Computed values

tetragonal ordered ZnSe₀.₂₅S₀.₇₅ in No. 121
functional: HSE
calculated band gap: 3.09 eV

double perovskite La₂MgO₆Sn
functional: HSE
magnetic moment: 0.00 μB per atom

orthorhombic barium bromate in No. 43
functional: HSE
calculated least direct gap: 6.28 eV

monoclinic barium chromate(V) in No. 5
functional: r2SCAN+U
volume: 15.7 Å³ per atom
expt.: Ba3Cr2O8 (R-3m): volume 15.68 Å³/atom (296 K, diffraction)

antiperovskite AlCY₃
functional: r²SCAN
density: 4.35 g/cm³
energy above competing phases: -92 meV/atom
cohesive energy: 5.25 eV/atom
states at Fermi level: 0.09 per eV per atom

monoclinic AsOsTe in No. 14
functional: r²SCAN
formation energy: -0.13 eV per atom

orthorhombic In₂SbTi₅ in No. 69
functional: r2SCAN+rVV10
bulk modulus: 109 GPa

monoclinic Ag₃P₁₁ in No. 8
functional: derived from r2SCAN and from the RPA on the volume (on r2SCAN's orbitals)
shrinkage by the RPA: 0.9 %

tetragonal Fe₇Ga in No. 139
functional: r2SCAN+DMFT at 600 K with a fixed double counting
magnetic ions' share of the states at the poorer edge of the gap by DMFT, taken as 0 if there is no gap or a wide band sets it: 0.00 %
mean lasting moment of the Fe atoms by DMFT: 1.64 μB

orthorhombic InScTe₃ in No. 36
functional: optB86b-vdW
volume: 32.6 Å³ per atom

orthorhombic B₄HfNb₂ in No. 71
functional: r²SCAN
volume: 10.8 Å³ per atom

orthorhombic La₃S₆Sn in No. 36
functional: r2SCAN+rVV10
volume: 26.5 Å³ per atom

monoclinic NiO₆Pr₂Rh in No. 14
functional: r2SCAN+U
volume: 12.2 Å³ per atom

In2Cr3O8 in C2
functional: HSE
remark: the magnetic order is undecided
magnetic moment: 0.00 μB per atom

MnSc2Se2S2 in Imma, (001) surface
functional: r²SCAN
surface energy: 0.58 J/m²

orthorhombic strontium peroxide in No. 71
functional: derived from the RPA on formation and cohesion (on r2SCAN's orbitals)
formation energy per O atom by the RPA: -3.24 eV

AlSb in F-43m, (211) surface
functional: r²SCAN
remark: may be polar
surface energy: 0.90 J/m²

(11-20) trigonal Ni₃O₉Sr₄ surface in No. 150
functional: r²SCAN
surface energy: 0.95 J/m²

(0001) rhombohedral Mn₃O₇Zn surface in No. 148
functional: r²SCAN
surface energy: 0.38 J/m²

tetragonal GaNiTa₄ in No. 124
functional: r²SCAN
density: 14.60 g/cm³
energy above competing phases: -6 meV/atom
cohesive energy: 6.84 eV/atom
states at Fermi level: 0.50 per eV per atom

L10 GaTi
functional: r²SCAN
volume: 15.4 Å³ per atom

(130) tetragonal Ga₅Ti₄Zn surface in No. 83
functional: r²SCAN
work function: 4.16 eV

olivine FePO4 in Pnma
functional: r2SCAN+U
density: 3.64 g/cm³
energy above competing phases: -22 meV/atom
expt.: density 3.672 g/cm³ (heterosite, calculated from X-ray cell)

(100) cubic F₃Sn surface in No. 225
functional: r²SCAN
surface energy: 0.11 J/m²